tetracobalt nitride (space group Pm-3m) / MVS / density of states N(E) averaged over approximately E_F ± 0.4 eV 0.968 states/eV per atom / electron spin polarization in an energy window around E_F -87.81 % / max. atomic spin moment m_s 2.010 Bohr magnetons; vs observed: Co4N (Pm-3m): ordered moment 1.75 μB (film, for Co, 17 K, polarised neutron reflectivity at 0.5 T)
Au8ZnAl2 (space group P-1) / PBEsol / lowest Γ-point phonon frequency excluding acoustic modes (imaginary reported as negative) 37.67 cm⁻¹
La4YIn5 (space group P4/mmm) / HSE06 / calculated band gap E_g 0.0 eV
HfSTe, bromine atom occupying a sulfur lattice site in a sheet, 12.5% Br / PBEsol / electron work function 4.7 eV
(010) PdPtSe₃Te surface (space group Pc), 12.0 Å film / r2SCAN (remark: doubtful: it includes the strain energy of another functional's geometry) / surface energy per unit area 0.7 J m⁻²
ordered Sn₀.₁₂₅Ge₀.₃₁₂₅Si₀.₅₆₂₅ (space group P1), neutral silicon-site vacancy (site 2 of 9), 32-atom cell, from the pure elements / PBEsol / E_form 1.5 eV
Sc5AuAl4 (space group P4/mmm), (110) surface, 9.5 Å film / PBEsol / density of states N(E) averaged over approximately E_F ± 0.2 eV 0.783 states/eV per atom
(010) CoTeY₃ surface (space group P2₁/m), 9.7 Å film / LDA (remark: doubtful: it includes the strain energy of another functional's geometry) / surface energy per unit area 1.3 J m⁻²
Sr2Bi2O2Te3 (space group C2/m), (010) surface, 8.5 Å film / r²SCAN+D4 / surface energy per unit area 0.6 J m⁻²
(010) ordered Ta₀.₅Nb₀.₅NiAl₂ surface (space group Cm), 5.6 Å film / r2SCAN / electron work function 4.4 eV
AlCo₂Si₂ (space group P-3m1), indium atom occupying a silicon lattice site, 1 in 18 / HSE06 (remark: doubtful: it includes the strain energy of another functional's geometry) / substitution energy E_sub 2.0 eV
Pd₂Rh₅Ru (space group I4/mmm), neutral palladium-site vacancy, 32-atom cell, from the pure elements / r²SCAN+D3(BJ)+SOC (remark: doubtful: it includes the strain energy of another functional's geometry) / E_form 1.9 eV